First-principles data

Compound  Symmetry  System  Theory  Remark  Result  experiment
Zn<sub>2</sub>MgO<sub>3</sub>  P2<sub>1</sub>  point defect V<sub>O</sub> (q = 0) (next to 4 Zn), 24 atoms per supercell  HSE06@PBE  -  computed maximum gap around the Fermi energy 2.525 eV; computed electronic gap between occupied and empty levels 2.525 eV  Zn2MgO3 (alloy, P63mc): band gap 3.99 eV (film, optical transmission)
In<sub>4</sub>As<sub>3</sub>P  P-43m  point defect V<sub>P</sub> (q = 0), 32 atoms per supercell  WC  -  computed maximum gap around the Fermi energy 0.471 eV; computed electronic gap between occupied and empty levels 0.000 eV  -
Mo<sub>4</sub>SSe<sub>7</sub>  Cm  -  r2SCAN  -  computed maximum gap around the Fermi energy 0.837 eV; computed electronic gap between occupied and empty levels 0.837 eV  -
LaTaO4  Cmc21  N substituting for O (site 1 of 4), 6.25% N  PBE  -  computed maximum gap around the Fermi energy 2.023 eV; computed electronic gap between occupied and empty levels 0.867 eV  -
InY<sub>2</sub>N<sub>3</sub>  I4/mmm  -  RPBE  -  computed maximum gap around the Fermi energy 0.815 eV; computed electronic gap between occupied and empty levels 0.815 eV  -
Mo<sub>2</sub>S<sub>3</sub>Se  P3m1  -  HSE03  -  computed maximum gap around the Fermi energy 1.128 eV; computed electronic gap between occupied and empty levels 1.128 eV  Mo2S3Se (alloy, P63/mmc): optical gap 1.79 eV (1 layer, photoluminescence)
Al<sub>3</sub>ScO<sub>6</sub>  R3  point defect V<sub>O</sub> (q = 0) (site 2 of 2), 40 atoms per supercell  HSE06  -  computed maximum gap around the Fermi energy 3.205 eV; computed electronic gap between occupied and empty levels 3.205 eV  -
HgCd<sub>3</sub>Te<sub>4</sub>  P3m1  point defect Bi<sub>Hg</sub> (site 1 of 2), 16.7% Bi doping  PBEsol  -  computed maximum gap around the Fermi energy 0.359 eV; computed electronic gap between occupied and empty levels 0.000 eV  Cd0.75Hg0.25Te (alloy, F-43m): optical gap 1.03 eV (film, electrodeposited, annealed at 300 C, optical absorption)
Al<sub>2</sub>In<sub>5</sub>P<sub>6</sub>As  Imm2  point defect Zn<sub>Al</sub> (next to 4 P), 1 in every 4 substituted  WC  -  computed maximum gap around the Fermi energy 0.774 eV; computed electronic gap between occupied and empty levels 0.000 eV  -
Mn<sub>3</sub>Nb<sub>3</sub>Li<sub>4</sub>Te<sub>2</sub>O<sub>16</sub>  Cm  point defect V<sub>Li</sub> (q = 0) (site 2 of 4), 28 atoms per supercell  PBEsol+U  not the ground state  computed maximum gap around the Fermi energy 1.022 eV; computed electronic gap between occupied and empty levels 1.022 eV  -
MoWS<sub>4</sub>  Pmma  -  GFN1-xTB (tight binding)  -  computed maximum gap around the Fermi energy 1.485 eV; computed electronic gap between occupied and empty levels 1.485 eV  MoWS4 (alloy, P63/mmc): band gap 1.4 eV (photoluminescence at ambient conditions)
AlGaN<sub>2</sub>  R3m  point defect Sn<sub>Ga</sub> (site 2 of 4), 25% Sn doping  r2SCAN  doubtful: the moment doesn't fit the electron count, so bands are partly filled on this k-mesh  computed maximum gap around the Fermi energy 0.730 eV; computed electronic gap between occupied and empty levels 0.000 eV  -
HfSr<sub>2</sub>O<sub>4</sub>  P4<sub>2</sub>/ncm  point defect Hf<sub>Sr</sub> (q = 0), 28 atoms per supercell  HSE06@PBE  -  computed maximum gap around the Fermi energy 4.017 eV; computed electronic gap between occupied and empty levels 1.206 eV  -
NbPb<sub>2</sub>ScO<sub>6</sub>  Amm2  point defect V<sub>O</sub> (q = 0) (next to 1 Nb), 30 atoms per supercell  PBE  -  computed maximum gap around the Fermi energy 1.484 eV; computed electronic gap between occupied and empty levels 0.000 eV  undoped NbPb2ScO6 (alloy, Pm-3m): band gap 3.2 eV (optical absorption edge)
Al<sub>4</sub>Te<sub>2</sub>SeS  P3m1  point defect Se<sub>S</sub> (q = 0), 32 atoms per supercell  HSE06@PBE  -  computed maximum gap around the Fermi energy 1.443 eV; computed electronic gap between occupied and empty levels 1.443 eV  -
TlI (thallium iodide)  I4/mmm  with +1% equibiaxial strain applied parallel to (001)  HSE06  -  computed maximum gap around the Fermi energy 2.937 eV; computed electronic gap between occupied and empty levels 2.937 eV  unstrained TlI (Cmcm): band gap 2.79 eV
HfGeO<sub>4</sub> (hafnium germanate)  Cmmm  -  PBEsol  -  computed maximum gap around the Fermi energy 1.497 eV; computed electronic gap between occupied and empty levels 1.497 eV  -
AlScN<sub>2</sub>  R-3m  point defect Al<sub>Sc</sub> (q = 0), 28 atoms per supercell  PBE0  -  computed maximum gap around the Fermi energy 3.044 eV; computed electronic gap between occupied and empty levels 3.044 eV  -
AuNa<sub>2</sub>KO<sub>2</sub>  Pnnm  -  HSE06@PBE  -  computed maximum gap around the Fermi energy 3.547 eV; computed electronic gap between occupied and empty levels 3.547 eV  -
SiGe  P3m1  point defect P<sub>Ge</sub>, 1 in every 18 substituted  HSE06  -  computed maximum gap around the Fermi energy 0.425 eV; total magnetization of the cell 1 μB; largest local magnetic moment (spin contribution) 0.075 μB  Si0.5Ge0.5 (alloy, amorphous): optical gap 1.43 eV (film, hydrogenated a-Si,Ge:H, about 50 at.% Ge, magnetron sputtered, Tauc plot)
cristobalite-like boron phosphate  -  point defect P<sub>B</sub> (q = 0), 30 atoms per supercell  PBEsol  -  computed maximum gap around the Fermi energy 3.701 eV; computed electronic gap between occupied and empty levels 3.701 eV  -
Li2CdSnS4  Pmn21  Se substituting for S (site 2 of 3), 1 in 16  PBE  -  computed maximum gap around the Fermi energy 1.813 eV; computed electronic gap between occupied and empty levels 1.813 eV  undoped Li2CdSnS4 (orthorhombic, Pmn21): band gap 3.26 eV
Ga<sub>8</sub>Se<sub>5</sub>S<sub>3</sub>  P1  point defect Br<sub>S</sub> (site 2 of 3), 1 in every 6 substituted  LDA  doubtful: the moment doesn't fit the electron count, so bands are partly filled on this k-mesh  computed maximum gap around the Fermi energy 0.421 eV; computed electronic gap between occupied and empty levels 0.000 eV  -
Al<sub>2</sub>Se<sub>3</sub> (aluminum selenide)  Cc  point defect Sb<sub>Se</sub> (site 1 of 3), 16.7% Sb doping  HSE03  doubtful: a missing or small moment may come from starting with too little spin, or none  computed maximum gap around the Fermi energy 0.535 eV; computed electronic gap between occupied and empty levels 0.000 eV; total magnetization of the cell 0.000 μB; largest local magnetic moment (spin contribution) 0.000 μB  undoped Al2Se3 (Cc): band gap 3.1 eV
ZrHf<sub>3</sub>S<sub>8</sub>  P-3m1  -  r2SCAN  -  computed maximum gap around the Fermi energy 1.036 eV; computed electronic gap between occupied and empty levels 1.036 eV  -
tausonite (strontium titanate)  -  point defect Ba<sub>Sr</sub>, 1 in every 8 substituted  HSE06  -  computed maximum gap around the Fermi energy 3.281 eV; computed electronic gap between occupied and empty levels 3.281 eV  undoped SrTiO3 (Pm-3m): band gap 3.2 eV (powder, photoelectrochemical photocurrent spectrum)
Ga<sub>4</sub>TeSe<sub>3</sub>  P3m1  -  LDA  -  computed maximum gap around the Fermi energy 0.210 eV; computed electronic gap between occupied and empty levels 0.210 eV  -
CsAg2I3  Cmcm  neutral I-on-Ag antisite, 24-atom cell  HSE06@PBE  -  computed maximum gap around the Fermi energy 2.312 eV; computed electronic gap between occupied and empty levels 2.312 eV  -
rutile SnO2  P42/mnm  N substituting for O, under -0.8% of biaxial strain in the (001) plane, 1 in 16  LDA  -  computed maximum gap around the Fermi energy 0.686 eV; computed electronic gap between occupied and empty levels 0.686 eV  undoped SnO2 (tetragonal, P42/mnm): band gap 3.6 eV
BC<sub>2</sub>N  P222<sub>1</sub>  with -0.8% equibiaxial strain applied parallel to (010)  PBE0  -  computed maximum gap around the Fermi energy 4.118 eV; computed electronic gap between occupied and empty levels 4.118 eV  unstrained BC2N (phase not stated): band gap 2.1 eV (indirect, high-resolution EELS)
ZnTe (zinc telluride)  P6<sub>4</sub>22  point defect As<sub>Te</sub>, 16.7% As doping  PBEsol+D3(BJ)  -  computed maximum gap around the Fermi energy 0.507 eV; computed electronic gap between occupied and empty levels 0.000 eV  undoped ZnTe (F-43m): band gap 2.39 eV (2 K)
Zn3CdSO3  Pm  at a (001) biaxial strain of +1.5%, indices referred to the ordered structure's axes  PBE  -  computed maximum gap around the Fermi energy 0.343 eV; computed electronic gap between occupied and empty levels 0.343 eV  -